Simulation summary

- ordered Hg₀.₂Zn₀.₈S₀.₂Te₀.₈ [R3m], under uniaxial strain of +1% in the [11̄00] direction: HSE06 cell volume per atom 28.5 Å³ per atom
- Cs₄Sn₃PbSb₄ (cesium tin lead antimonide) [P3m1]: evGW@r2SCAN calculated lowest direct bandgap 0.406 eV
- intermetallic Zr₂CuAl [Pmmm]: HSE06 (remark: doubtful: it includes the strain energy of another functional's geometry) ΔE_f -0.26 eV per atom
- ordered Sr₂Sn₀.₅Ge₀.₅O₄ [C2/m]: r2SCAN (remark: without LO-TO splitting) highest optical phonon frequency at Γ 787 cm⁻¹
- intermetallic CrGa₂ [P6/mmm]: MACE-MPA-0 (machine-learned potential) frequency of the lowest Γ-point optical mode (negative values denote imaginary frequencies) 30.75 cm⁻¹
- ε-iron, [0001], [11̄00] shear strain component = +1.5%: MEAM (force field) strain energy per atom 0.366 meV/atom, shear component of the stress tensor 0.663 GPa
- intermetallic MoNi₃Al₂ [P4/mmm]: HSE06 calculated band-gap energy 0.00 eV
- C1 N1 Zr3 [R3̄]: PBEsol frequency of the lowest Γ-point optical mode (negative values denote imaginary frequencies) 137.1 cm⁻¹, phonon-limited basal-plane resistivity at room temperature 87.35 μΩ cm, c-axis resistivity due to electron-phonon scattering at room temperature 72.43 μΩ cm, electron-phonon coupling strength λ 0.677, electronic mean free path ℓ at room temperature 2.039 nm
- Be₃ZnSe₄ (beryllium zinc selenide) [P4̄3m], under 10 GPa: r2SCAN (remark: without LO-TO splitting) highest optical phonon frequency at Γ 620 cm⁻¹
- magnesium telluride [R3̄m]: MACE-MPA-0+D3(BJ) (machine-learned potential) cell volume per atom 32.1 Å³ per atom [expt.: MgTe (P63mc): volume = 33.00 Å³/atom (diffraction)]
- intermetallic MoCd₄ [Im3̄m], in the unit cell of MoIn₄: optB86b-vdW+SOC magnetic moment 0.43 μB/atom
- TiIrGe (titanium iridium germanide) [P6̄m2], under uniaxial strain of -0.75% in the [0001] direction: PBEsol (remark: without LO-TO splitting) highest optical phonon frequency at Γ 265 cm⁻¹